First-principles data

We ran DFT-HSE06 on Li2SrTa2O7 (space group I4/mmm) and found that its calculated maximum gap around the Fermi energy is 3.631 eV and its calculated electronic gap between occupied and empty levels is 3.631 eV. As measured, Li2SrTa2O7 (I4/mmm) has a band gap of 3.9 eV (powder, diffuse reflectance).

When the gold aluminum sulfide AuAlS$_2$ (space group C2/c) is calculated with DFT (LDA), the calculated maximum gap around the Fermi energy is 0.658 eV and the calculated electronic gap between occupied and empty levels is 0.658 eV.

We ran DFT (LDA) on CaGe2O5 (space group P-1) and found that its calculated maximum gap around the Fermi energy is 2.715 eV and its calculated electronic gap between occupied and empty levels is 2.715 eV.

We ran DFT-HSE06 on the cesium gold copper selenide Cs$_2$AuCuSe$_2$ (space group C2/m) and found that its calculated maximum gap around the Fermi energy is 2.420 eV and its calculated electronic gap between occupied and empty levels is 2.420 eV.

When the neutral point defect V$_\text{Sn}$ (site 1 of 3) in Zr$_2$Sn$_3$S$_3$Se$_7$ (space group P1) (cell size N$_{atoms}$ = 30) is calculated with HSE06+D3(BJ), the calculated maximum gap around the Fermi energy is 0.748 eV and the calculated electronic gap between occupied and empty levels is 0.000 eV.

When the point defect Ni$_\text{B}$ in Ca$_3$BPO$_3$ (space group P6$_3$/mmc) (1 in every 6 substituted) is calculated with AM05 (remark: doubtful: the moment doesn't fit the electron count, so bands are partly filled on this k-mesh), the calculated maximum gap around the Fermi energy is 1.233 eV and the calculated electronic gap between occupied and empty levels is 0.000 eV.

We ran rev-vdW-DF2 on the neutral point defect V$_\text{Al}$ (site 5 of 7) in Al$_7$P$_3$As$_4$ (space group R3m) (cell size N$_{atoms}$ = 42) (remark: doubtful: the moment doesn't fit the electron count, so bands are partly filled on this k-mesh) and found that its calculated maximum gap around the Fermi energy is 0.639 eV and its calculated electronic gap between occupied and empty levels is 0.000 eV.

When the point defect Pb$_\text{In}$ (site 2 of 3) in In$_3$Al$_4$As$_5$Sb$_2$ (space group Cm) (1 in every 9 substituted) is calculated with DFT-HSE06, the calculated maximum gap around the Fermi energy is 0.318 eV and the calculated electronic gap between occupied and empty levels is 0.000 eV.

We ran M06-SX on the point defect Mg$_\text{Ca}$ in beta-CaB$_2$H$_8$ (space group P4$_2$/m) (1 in every 4 substituted) and found that its calculated maximum gap around the Fermi energy is 6.883 eV and its calculated electronic gap between occupied and empty levels is 6.883 eV.

When the point defect Zn$_\text{Mg}$ (next to 3 Se and 1 Te) in Mg$_2$Cd$_4$Se$_3$Te$_3$ (space group Cm) (1 in every 6 substituted) is calculated with DFT-r2SCAN, the calculated maximum gap around the Fermi energy is 1.021 eV and the calculated electronic gap between occupied and empty levels is 1.021 eV.

When the neutral point defect V$_\text{Bi}$ in tristrontium dibismuthide (space group R$\bar{3}$c) (cell size N$_{atoms}$ = 30) is calculated with DFT-r2SCAN, the calculated maximum gap around the Fermi energy is 0.410 eV and the calculated electronic gap between occupied and empty levels is 0.000 eV.

We ran DFT-HSE06 on the point defect Ge$_\text{N}$ (site 1 of 2) in zinc nitride (space group Ia$\bar{3}$) (1 in every 16 substituted) and found that its calculated maximum gap around the Fermi energy is 0.371 eV, its calculated electronic gap between occupied and empty levels is 0.371 eV, its total spin magnetic moment of the cell is 1 μ_B and its max. atomic spin moment m$_s$ is 0.259 μ_B. When Zn3N2 (Ia-3) is measured, the optical gap is 1.52 eV (film, direct transition assumed, optical absorption).

We ran DFT-HSE06 on the point defect Zn$_\text{Cu}$ in copper metasilicate (space group Pmma) (1 in every 8 substituted) (remark: not the ground state) and found that its calculated maximum gap around the Fermi energy is 3.825 eV, its calculated electronic gap between occupied and empty levels is 3.825 eV, its total spin magnetic moment of the cell is 7 μ_B and its max. atomic spin moment m$_s$ is 0.779 μ_B. Measurements on undoped CuSiO3 (dehydrated dioptase, R-3) find a band gap of 3.52 eV (powder, 300 K, UV-VIS reflectance).

We ran DD-RSH-CAM on the neutral point defect V$_\text{Se}$ in Pb$_4$SeTe$_3$ (space group Pm) (cell size N$_{atoms}$ = 32) and found that its calculated maximum gap around the Fermi energy is 0.553 eV and its calculated electronic gap between occupied and empty levels is 0.553 eV.

We ran DFT-HSE06 on α-bismuth ferrite and found that its calculated maximum gap around the Fermi energy is 3.520 eV, its calculated electronic gap between occupied and empty levels is 3.520 eV and its max. atomic spin moment m$_s$ is 4.065 μ_B. When it is measured, the ordered moment is 4.11 μB (rhombohedrally distorted perovskite, single crystal, for Fe).

When sillimanite (Al2SiO5) (space group Pnma) is calculated with HSEsol, the calculated maximum gap around the Fermi energy is 7.090 eV and the calculated electronic gap between occupied and empty levels is 7.090 eV. Experiment gives it a band gap of 9.1 eV (single crystal, XPS valence edge plus core-level electron energy loss onset).

We ran vdW-DF-C09 on the point defect Si$_\text{O}$ (site 1 of 2) in hexagonal tungsten(VI) oxide (space group P6/mmm) (dopant: Si, 11.1%) and found that its calculated maximum gap around the Fermi energy is 0.339 eV and its calculated electronic gap between occupied and empty levels is 0.000 eV. In experiments on WO3 (hexagonal, P6/mmm), the band gap is 2.74 eV (nanostructure, UV-vis diffuse reflectance).

When the neutral point defect In$_\text{Al}$ (site 4 of 9) in indium aluminum antimonide InAl$_9$Sb$_{10}$ (space group P1) (cell size N$_{atoms}$ = 40) is calculated with HISS, the calculated maximum gap around the Fermi energy is 1.865 eV and the calculated electronic gap between occupied and empty levels is 1.865 eV.

When the neutral point defect Si$_\text{i}$ in SnGe$_{11}$Si$_2$ (space group Cm) (cell size N$_{atoms}$ = 42) is calculated with LAK, the calculated maximum gap around the Fermi energy is 0.404 eV and the calculated electronic gap between occupied and empty levels is 0.000 eV.

When a neutral Zn vacancy (site 2 of 2) in ScZn2SbO6 (space group R3) (40-atom cell) is calculated with DFT-r2SCAN, the calculated maximum gap around the Fermi energy is 3.335 eV and the calculated electronic gap between occupied and empty levels is 0.000 eV.

We ran HSE12 on Hg substituting for Zn in Ag2ZnI4 (space group Pmn21) (1 in 4) and found that its calculated maximum gap around the Fermi energy is 3.215 eV and its calculated electronic gap between occupied and empty levels is 3.215 eV.

When a neutral Zn interstitial in MgZn3S2Se2 (space group R3m) (32-atom cell) is calculated with DFT-PBEsol, the calculated maximum gap around the Fermi energy is 0.506 eV and the calculated electronic gap between occupied and empty levels is 0.000 eV.

When the neutral point defect V$_\text{S}$ (site 7 of 7) in Mg$_4$Zn$_4$S$_7$Se (space group Pm) (cell size N$_{atoms}$ = 32) is calculated with DFT-HSE06, the calculated maximum gap around the Fermi energy is 2.024 eV and the calculated electronic gap between occupied and empty levels is 2.024 eV.

We ran DFT-r2SCAN on the copper manganese vanadium oxide CuMnVO$_4$ (space group Cmcm) (remark: not the ground state) and found that its calculated maximum gap around the Fermi energy is 1.034 eV and its calculated electronic gap between occupied and empty levels is 1.034 eV.

When Y substituting for Zr in ZrS2 (space group P63mc) (1 in 8) is calculated with DFT-PBEsol, the calculated maximum gap around the Fermi energy is 0.730 eV and the calculated electronic gap between occupied and empty levels is 0.000 eV. When undoped ZrS2 (C6, P-3m1) is measured, the band gap is 1.68 eV (indirect).

When the neutral point defect Se$_\text{S}$ (site 2 of 2) in a sheet of Pt$_3$TeS$_4$Se (cell size N$_{atoms}$ = 36) is calculated with DFT-HSE06, the calculated maximum gap around the Fermi energy is 2.167 eV and the calculated electronic gap between occupied and empty levels is 2.167 eV.

When the point defect Pb$_\text{In}$ (site 2 of 2) in potassium indium chloride KInCl$_3$ (space group R$\bar{3}$) (dopant: Pb, 12.5%) is calculated with DFT-PBEsol, the calculated maximum gap around the Fermi energy is 1.299 eV and the calculated electronic gap between occupied and empty levels is 0.000 eV.

When the sodium lithium iridium chloride Na$_2$LiIrCl$_6$ (space group R3) is calculated with HSE12s, the calculated maximum gap around the Fermi energy is 4.181 eV and the calculated electronic gap between occupied and empty levels is 4.181 eV.

When the point defect Br$_\text{O}$ (site 3 of 3) in barium lanthanum oxide Ba$_3$La$_4$O$_9$ (space group R3) (1 in every 18 substituted) is calculated with EV93, the calculated maximum gap around the Fermi energy is 3.024 eV and the calculated electronic gap between occupied and empty levels is 0.000 eV.

When the neutral point defect S$_\text{Pb}$ in lead cadmium tin sulfide PbCdSnS$_3$ (space group P3m1) (cell size N$_{atoms}$ = 24) is calculated with SOGGA, the calculated maximum gap around the Fermi energy is 0.365 eV and the calculated electronic gap between occupied and empty levels is 0.365 eV.

When the point defect W$_\text{Y}$ in β-yttrium pyrosilicate (1 in every 6 substituted) is calculated with MS1, the calculated maximum gap around the Fermi energy is 3.429 eV and the calculated electronic gap between occupied and empty levels is 1.810 eV.

When the point defect Mg$_\text{Zr}$ (8-fold site) in Zr$_3$GeO$_8$ (space group I$\bar{4}$2m) (1 in every 6 substituted) is calculated with DD-PBE0, the calculated maximum gap around the Fermi energy is 4.597 eV, the calculated electronic gap between occupied and empty levels is 0.000 eV, the total spin magnetic moment of the cell is 2 μ_B and the max. atomic spin moment m$_s$ is 0.230 μ_B.